Simulation summary

r²SCAN run on Cu₄In (I4/m) finished: density = 9.175 g/cm³, mean distance to the nearest neighbour = 2.574 Å, lattice constant a = 6.015 Å, lattice constant c = 3.692 Å, mean distance from Cu to its 12 nearest neighbours = 2.659 Å
GGA-PBEsol run on In5Al2Sb7 (R3m) (remark: without LO-TO splitting) finished: highest zone-center phonon = 308 cm⁻¹
GGA-PBEsol run on NaCl-type InAs, uniaxial strain ε = -4.5% along [110] finished: volume = 22 Å³ per atom; vs experimental value: unstrained InAs (F-43m): volume 27.79 Å³/atom (diffraction)
MACE-MPA-0 (machine-learned potential) run on ZrTa₅Pt₂ (P4̄m2) finished: formation energy = -0.4 eV per atom